Computed values

optB86b-vdW run on Fe3 Ir1 Si4 (R3, No. 146), Ge-for-Si substitution (next to 6 Fe, 1 Ir and 6 Si), 1 in 16 finished: DOS within ~0.4 eV of EF = 0.756 states/eV per atom, electron spin polarization in an energy window around EF = 2.04 %, total spin moment per cell = 5.134 Bohr magnetons, highest spin magnetic moment among all atomic sites = 0.564 Bohr magnetons
r²SCAN-L run on Hf2 Ni3 Pt3 (P6₃/mmc, No. 194), neutral missing Pt atom, 48-atom cell finished: DOS within ~0.4 eV of EF = 0.237 states/eV per atom
DFT-r2SCAN run on Al2 Nb1 O9 Sr3 (P3̄m1, No. 164), La-for-Sr substitution (site 2 of 2), 11.1% La finished: DOS within ~0.4 eV of EF = 0.308 states/eV per atom
N12 run on C5 Nb1 Ta3 V1 (R3m, No. 160), neutral vanadium-on-Nb antisite, 40-atom cell finished: DOS within ~0.4 eV of EF = 0.404 states/eV per atom
DFT-HSE06 run on LaAg5Zn7 (C2) finished: DOS within ~0.4 eV of EF = 0.391 states/eV per atom
MS0 run on Al4 Hf1 Ta1 (F4̄3m, No. 216) finished: DOS within ~0.4 eV of EF = 0.446 states/eV per atom
v2-sregTM run on Mo1 Nb1 S2 Se2 (Pm, No. 6), P-for-Se substitution (site 4 of 4), 1 in 8 finished: DOS within ~0.4 eV of EF = 0.378 states/eV per atom
HISS run on Ge1 Ta2 (I4/mcm, No. 140), neutral missing Ge atom, 24-atom cell finished: DOS within ~0.4 eV of EF = 0.455 states/eV per atom
HISS run on Fe13 Ge3 (Pm3̄m, No. 221) finished: DOS within ~0.4 eV of EF = 0.323 states/eV per atom, electron spin polarization in an energy window around EF = -31.52 %, highest spin magnetic moment among all atomic sites = 3.256 Bohr magnetons
optB86b-vdW run on Ge1 Si2 Ti6 (P31m, No. 157), neutral missing Ge atom, 54-atom cell finished: DOS within ~0.4 eV of EF = 0.810 states/eV per atom
DFT-HSE06 run on Fe11 Si5 (Pm3̄m, No. 221), Mo-for-Fe substitution (next to 3 Fe and 5 Si), 1 in 22 (remark: doubtful: the cells may differ in a second way, such as a distortion that only some of them made, so their differences needn't come from the stated change) finished: DOS within ~0.4 eV of EF = 0.299 states/eV per atom, electron spin polarization in an energy window around EF = -31.07 %, total spin moment per cell = 53.29 Bohr magnetons
DFT-r2SCAN run on L10 NiPt (P4/mmm, No. 123) finished: DOS within ~0.4 eV of EF = 1.027 states/eV per atom, electron spin polarization in an energy window around EF = -60.19 %, highest spin magnetic moment among all atomic sites = 0.963 Bohr magnetons [lab value: Ni0.5Pt0.5 (alloy, Fm-3m): ordered moment = 0.28 μB (for Ni, magnetic diffuse neutron scattering)]
r²SCAN+rVV10 run on Hf1 Mo3 Se2 Te6 (P3m1, No. 156) finished: DOS within ~0.4 eV of EF = 0.218 states/eV per atom
DFT-r2SCAN run on C2 Nb1 Ta1 (R3m, No. 160) finished: DOS within ~0.4 eV of EF = 0.121 states/eV per atom
DFT-PBEsol run on Al3 Ru2 (I4/mmm, No. 139), As-for-Al substitution (next to 6 Al and 8 Ru), 6.67% As finished: DOS within ~0.4 eV of EF = 0.251 states/eV per atom
optB88-vdW run on As1 Cr1 Pt5 (P4/mmm, No. 123) finished: DOS within ~0.4 eV of EF = 0.761 states/eV per atom, electron spin polarization in an energy window around EF = 66.57 %, highest spin magnetic moment among all atomic sites = 2.966 Bohr magnetons
DFT (LDA) run on Al4 Ge2 Rh1 Y1 (R3̄m, No. 166), neutral missing Ge atom, 32-atom cell finished: DOS within ~0.4 eV of EF = 0.310 states/eV per atom
r²SCAN-L run on MgAgZn2Se4 (I-42m) finished: DOS within ~0.4 eV of EF = 0.528 states/eV per atom
DFT-r2SCAN run on NbWC2 (Imm2) finished: DOS within ~0.4 eV of EF = 0.495 states/eV per atom, alloy formation enthalpy from the P6̄m2 parent compounds WC and NbC = 15.62 meV atom⁻¹
DFT-r2SCAN run on La1 Ni1 O3 (Imma, No. 74), Zn-for-Ni substitution, 1 in 8 finished: DOS within ~0.4 eV of EF = 0.069 states/eV per atom, electron spin polarization in an energy window around EF = 76.64 %, highest spin magnetic moment among all atomic sites = 1.348 Bohr magnetons
HSEsol run on As2 Ba2 Pt1 (C2/m, No. 12) finished: DOS within ~0.4 eV of EF = 0.312 states/eV per atom
DFT-HSE06 run on Sc1 Se7 Y4 (Cm, No. 8), neutral missing Y atom (site 2 of 4), 36-atom cell finished: DOS within ~0.4 eV of EF = 0.001 states/eV per atom
DFT-r2SCAN run on Hf3 Sc1 Zn8 (P3m1, No. 156), neutral missing Zn atom (site 4 of 4), 36-atom cell finished: DOS within ~0.4 eV of EF = 0.830 states/eV per atom
DFT (LDA) run on 2H-NbS2 (P63/mmc) finished: DOS within ~0.4 eV of EF = 0.731 states/eV per atom